Computed values

Calculations on CdZnGeO4 (Imma) with HSE06@PBE yield a calculated minimum direct band gap of 2.521 eV.

With DFT (LDA), we obtain for ScInAlN3 (Imm2) (-1.5% uniaxial strain along [100]) a calculated minimum direct band gap of 1.863 eV.

Calculations on wurtzite AlSb (P6$_3$mc) with HSE06@PBE yield a calculated minimum direct band gap of 1.571 eV. In experiments on AlSb (F-43m), the smallest direct gap is 2.3 eV (300 K).

With GW (G₀W₀@PBE), we obtain for zincblende CdSe a calculated minimum direct band gap of 1.215 eV. In the lab, it shows a band gap of 1.7 eV (zincblende, 300 K).

With DFT (PBEsol), we obtain for SnMg$_4$SiO$_8$ (P3m1) (on the lattice of Mg4GeSiO8) a calculated minimum direct band gap of 3.188 eV.

With hybrid DFT (HSE06), we obtain for a two-dimensional crystal of GeSb$_2$Te$_4$ a calculated minimum direct band gap of 1.112 eV.

With PBE0@PBE, we obtain for Mg3Hf2O7 (Cmc21) a calculated minimum direct band gap of 6.978 eV.

Calculations on thortveitite-type In2Ge2O7 (C2/m) with rev-vdW-DF2 yield a calculated minimum direct band gap of 1.759 eV. In experiments on it, the band gap is 4.43 eV.

Calculations on a sheet of Zr3TiS8 with DFT (PBE) yield a calculated minimum direct band gap of 0.726 eV.

With WC, we obtain for a sheet of InSe a calculated minimum direct band gap of 2.132 eV.

With revTPSS, we obtain for SnSi5 (Imm2) (at 1.5 GPa) a calculated minimum direct band gap of 0.480 eV.

Calculations on Sn$_2$GeSiO$_8$ (Cmmm) (+1.5% biaxial strain in the (001) plane) with DFT (PBEsol) yield a calculated minimum direct band gap of 0.887 eV.

With hybrid DFT (HSE06), we obtain for a two-dimensional crystal of MoO$_2$ a calculated minimum direct band gap of 2.673 eV.

Calculations on Cs4P2S5 (Cm) (on the lattice of Cs4V2S5) with DFT (PBEsol) yield a calculated minimum direct band gap of 2.023 eV.

With DFT (PBEsol), we obtain for Ga$_2$PAs (Pmn2$_1$) (+1.6% uniaxial strain along [010]) a calculated minimum direct band gap of 0.936 eV. In the lab, GaP0.5As0.5 (alloy, F-43m) shows a smallest direct gap of 2.04 eV (polycrystal, 1e+17 carriers per cm³, 300 K, electroreflectance).

With HSEsol, we obtain for CaV2O6 (C2/m) (at 6 GPa) a calculated minimum direct band gap of 4.018 eV.

Calculations on cubic ZrO2 (Fm-3m) (at 1.5 GPa) with HSE06@PBE yield a calculated minimum direct band gap of 5.615 eV. Experimentally, ZrO2 (monoclinic, P21/c) at ambient pressure has a smallest direct gap of 5.3 eV (electron energy loss spectroscopy).

Calculations on WSeTe (P-6m2) (+1% biaxial strain in the (0001) plane) with HSE06@PBE yield a calculated minimum direct band gap of 0.931 eV.

With rev-vdW-DF2, we obtain for BiRh$_2$Zr$_2$Sb (R3m) (+1.5% uniaxial strain along [0001]) a calculated minimum direct band gap of 1.404 eV.

Calculations on GeSi2O6 (C222) with HSE06@PBE yield a calculated minimum direct band gap of 6.712 eV.

Calculations on GeSi$_3$O$_8$ (C2/m) (+1% biaxial strain in the (100) plane) with DFT (r2SCAN) yield a calculated minimum direct band gap of 4.123 eV.

With GLLB-SC, we obtain for SnPbCs$_2$Br$_6$ (P4/mmm) (-2.4% biaxial strain in the (110) plane) a calculated minimum direct band gap of 1.742 eV.

Calculations on half-Heusler FeTaSb (F-43m) with GW (G₀W₀@PBE) yield a calculated minimum direct band gap of 1.095 eV.

With HSE06@PBE, we obtain for AlB3N4 (Imm2) (at 4.5 GPa) a calculated minimum direct band gap of 4.644 eV.